DFT results

Experimentally, Cu3N (cubic anti-ReO3, Pm-3m) has a smallest direct gap of 1.68 eV (film, 300 K, FTIR transmission and reflection). With r2SCAN, we obtain for Cu3N in Pm-3m (-0.8% biaxial strain in the (110) plane) a theoretical Eg (direct) of 0.733 eV.

In the lab, unstrained SiC (3C, F-43m) shows a smallest direct gap of 6.0 eV (298 K). With B3PW91, we obtain for 6H-SiC in P6_3mc (+1.5% [1-100]/[11-20] shear strain) a theoretical Eg (direct) of 4.569 eV and a median of the optical transition energies of 9.135 eV.

Calculations on PbZrO3 in R-3c (+1.5% shear strain between [1-100] and [0001]) with WC yield a theoretical Eg (direct) of 2.493 eV.

With PBEsol, we obtain for ordered In0.25Sc0.75N in R3m a theoretical Eg (direct) of 1.809 eV.

With HSE06, we obtain for the barium aluminum zirconium oxide BaAl2ZrO6 in R32 a theoretical Eg (direct) of 4.657 eV.

Calculations on AgRhGeS4 in Imma with LC-ωPBE yield a theoretical Eg (direct) of 5.958 eV and a median of the optical transition energies of 9.657 eV.

Calculations on SrSb2O4 in R-3m with r2SCAN+D3(BJ) yield a theoretical Eg (direct) of 2.678 eV.

Experimentally, AgAlS2 (I-42d) has a band gap of 3.13 eV (single crystal, room-temperature gap). With r2SCAN, we obtain for the silver aluminum sulfide AgAlS2 in Amm2 a theoretical Eg (direct) of 0.588 eV.